When Ir<sub>8</sub>TiNi<sub>7</sub>La<sub>16</sub>O<sub>48</sub> (P-1) is calculated with r²SCAN+U (remark: the magnetic order is undecided), the magnetic moment is 0.1 μ_B/atom.
When the (111) surface of SrCu7O12 (Im-3) is calculated with r²SCAN, the surface energy is 1.2 J m-2.
We ran r²SCAN+rVV10 on Au<sub>2</sub>ZnF<sub>8</sub> (P2<sub>1</sub>/c) and found that its magnetic moment is 0.0 μ_B/atom.
When MoTa (Pm-3m) is calculated with RPA on RPBE's orbitals, for r²SCAN+rVV10's lowest face, the E<sub>surf</sub> (RPA) is 3.21 J m-2.
When TiSc<sub>2</sub>O<sub>5</sub> (Cmc2<sub>1</sub>) is calculated with r²SCAN, the average volume per atom is 12 Å^3/atom.
We ran r²SCAN+rVV10 on the (001) surface of Zr2Si (I4/mcm) and found that its surface energy is 2.3 J m-2.
We ran r²SCAN on Nb<sub>4</sub>Ta<sub>3</sub>Ag<sub>8</sub>SbO<sub>24</sub> (100) (I4/mmm) and found that its valence band maximum below the vacuum level is 5.8 eV.
When C<sub>4</sub>P<sub>2</sub>F<sub>12</sub> (011) (P-1) is calculated with r²SCAN+rVV10, the surface energy is 0.1 J m-2.
When Nb<sub>4</sub>SiC<sub>2</sub> (0001) (P6<sub>3</sub>/mmc) (slab: large) is calculated with the study of adsorption in BEEF-vdW (on RPBE's structures), the BEEF-vdW ensemble spread of the H* binding energy is 0.11 eV.
When Nb<sub>3</sub>SeS<sub>3</sub> (P6<sub>3</sub>/m) is calculated with r²SCAN+rVV10, the formation energy per atom is -1.2 eV per atom.
We ran the study of a defect (r²SCAN+rVV10, against HSE06's band edges, with one trapped carrier's self-interaction removed) on a C substitutional on As in Al<sub>2</sub>Sr<sub>3</sub>As<sub>4</sub> (C2/c) and found that its defect formation energy for a midgap Fermi level, minimized over the allowed atomic chemical potentials is 1.81 eV.
We ran the study of a defect (r²SCAN, against HSE06's band edges) on a native Bi interstitial in Bi<sub>2</sub>BaO<sub>6</sub> (P-31m) and found that its defect formation energy for a midgap Fermi level, minimized over the allowed atomic chemical potentials is 0.30 eV and its interstitial formation energy at mid-gap (elemental reference) is -2.72 eV.
We ran r²SCAN+U on Mo8O15 (Pmm2) and found that its ρ is 6.02 g/cm3 and its electronic density of states at the Fermi level N(E<sub>F</sub>) is 0.131 per eV per atom.
When ZnCa<sub>5</sub>O<sub>6</sub> (C2/m) is calculated with r²SCAN, the average volume per atom is 13 Å^3/atom.
When NiLuGe<sub>2</sub> (105) (Immm) is calculated with r²SCAN (remark: on (105), S next to Lu, H to Lu and Ni), the r2SCAN activation energy for dissociation of adsorbed H<sub>2</sub>S is 0.19 eV and the r2SCAN transition-state energy for H<sub>2</sub>S dissociation is -0.515 eV.
When a neutral Nb-site vacancy in A15 niobium-germanium (Pm-3n) is calculated with r²SCAN with the RPA's correction, the formation energy of a neutral vacancy of the least electronegative element, including the random phase approximation correction is 1.92 eV.
When Sr4Pd3Ge (Pmm2) is calculated with r²SCAN, the formation energy per atom is -0.6 eV per atom.
When In<sub>2</sub>NaPSe<sub>2</sub> (001) (I-4m2) is calculated with r²SCAN+rVV10, the valence band maximum below the vacuum level is 3.3 eV.
We ran r²SCAN+rVV10 on Na3GeSe3 (P21/c) and found that its average volume per atom is 25 Å^3/atom.
When the N interstitial in Y<sub>5</sub>Gd<sub>3</sub>O<sub>12</sub> (P1) is calculated with r²SCAN (remark: with one O atom pushed out of its site), the single-atom nitrogen binding energy in the host is -3.67 eV and the V(host + one N atom) − V(host) is 6.8 Å³.
We ran the study of doping limits (r²SCAN, against HSE06's band edges) on InSmS<sub>3</sub> (Pmc2<sub>1</sub>) and found that its CBM energy minus n-type Fermi-level pinning energy is -0.02 eV and its Fermi-level limit for hole doping, measured upward from the top of the valence band is 0.13 eV.
We ran derived from HSE06, and from the study of doping limits (r²SCAN, against HSE06's band edges) on CaLa2Se4 (I-42d) and found that its energy difference between the n-type and p-type doping limits is 1.32 eV.
When SiTeS (P2<sub>1</sub>/c) is calculated with r²SCAN, the optical dielectric constant calculated with r2SCAN is 5.14.
We ran r²SCAN on Y<sub>2</sub>GeS (I4<sub>1</sub>/amd) and found that its formation energy per atom is -1.7 eV per atom.
When AgFeMo2O8 (P2/c) is calculated with r²SCAN+rVV10, the maximum local moment m<sub>max</sub> is 3.79 μB, the saturation magnetisation μ_0M_s is 0.00 T and the energy by which FM order is favored over the best competing order is -8 meV per magnetic atom.
When Mo<sub>8</sub>ZnCa<sub>7</sub>Sr<sub>8</sub>Ba<sub>8</sub>O<sub>48</sub> (F-43m) is calculated with HSE, the calculated E<sub>g</sub> is 3.4 eV.
When Ti<sub>2</sub>Zr (10-11) (P6/mmm) is calculated with r²SCAN, the energy of fluorine adsorption with the regularized-restored SCAN (r²SCAN) functional is -2.942 eV.
We ran r²SCAN+rVV10 on a neutral Ga vacancy in Sc2GaTe (R-3m) and found that its total magnetic moment difference (cell with one vacancy minus perfect cell) is 0.00 μB.
When V2PtC (P63/mmc) is calculated with r²SCAN, the ρ is 10.96 g/cm3, the energy of cohesion is 6.30 eV per atom and the electronic density of states at the Fermi level N(E<sub>F</sub>) is 0.564 per eV per atom.
Experimentally, Zn3(PO4)2 (C2/c) has a volume of 12.80 Å³/atom (diffraction). When alpha-zinc orthophosphate (C2/c) is calculated with r²SCAN, the average volume per atom is 13 Å^3/atom.
We ran r²SCAN on InTi7N8 (Fm-3m) and found that its calculated E<sub>g</sub> is 0.0 eV.
When a N substitutional on O in Ba<sub>5</sub>As<sub>2</sub>O<sub>2</sub> (Ima2) is calculated with the study of a defect (r²SCAN+rVV10, along one configuration coordinate), the defect Huang-Rhys factor S is 16.2 and the width of the acceptor-related luminescence band at room temperature is 0.38 eV.